Calculated properties

Calculations on W6Fe6C [Fd-3m] with r2SCAN yield a theoretical energy band gap of 0.00 eV. With r2SCAN, we obtain for Co2Mn3O8 [Pmn21] a mean atomic volume of 9.9 Å3/atom. In the lab, it shows a volume of 10.16 Å³/atom (diffraction). Calculations on Al2GeSe [I-42d] with Boltzmann equation in r2SCAN yield a r2SCAN BTE coherent share of κ_lat at 300 K of 1.10 %, an anisotropy factor κ_lat(max)/κ_lat(min) at T = 300 K from the BTE with the r2SCAN meta-GGA of 1.06, a lattice thermal conductivity along the least conductive direction at 300 K (BTE, r2SCAN) of 21.74 W/(m K), a r2SCAN BTE mode-averaged phonon linewidth normalized by frequency at 300 K of 0.75 % and an orientationally averaged κ_lat at 300 K from r2SCAN of 22.6 W/(m K). With r2SCAN+rVV10, we obtain for Bi3AsTe6 [R3m] a bulk modulus K of 30 GPa. With r2SCAN, we obtain for a Rb2KAlF6(111) slab [Fm-3m] an ionization energy of 5.85 eV. Calculations on strontium thiogallate [Cccm] with r2SCAN+rVV10 yield a heat of formation of -1.37 eV/atom. With Boltzmann equation in r2SCAN+U, we obtain for Mg2CoNb2O8 [C2/c] an off-diagonal share of the phonon thermal conductivity at 300 K in an r2SCAN+U BTE calculation of 12.00 % and a mean fractional linewidth ⟨Γ/ω⟩ at T = 300 K from the r2SCAN+U phonon Boltzmann equation of 1.80 %. Calculations on osmium sesquisilicide [Pbcn] with r2SCAN yield a density ρ of 11.01 g/cm3, an energy relative to competing phases of -11 meV/atom and an atomization energy per atom of 6.50 eV/atom. In experiments on it, the density is 11.15 g/cm³ (orthorhombic, X-ray density). With r2SCAN+rVV10, we obtain for a BaSn2S3(012) slab [P21/m] an E_surf of 0.45 J/m2. With PBEsol with the coupling to phonons, we obtain for Y2AlS [Cmcm] an electronic heat capacity coefficient γel of 6.15 mJ/(mol K²). With PBEsol, we obtain for beta-Mn-type Mo3Al2C a density ρ of 7.41 g/cm3, an energy relative to competing phases of 53 meV/atom and a D(EF) of 0.64 per eV per atom. With HSE06, we obtain for Bi4Ge3O12 [I-43d] (temperature: 300) a phonon thermal conductivity along c at 300 K from Boltzmann transport calculations with the HSE06 hybrid functional of 2.16 W/(m K). Measurements on Bi4Ge3O12 (I-43d) find a thermal conductivity of 2.59 W/(m K) (eulytine, single crystal, 300 K).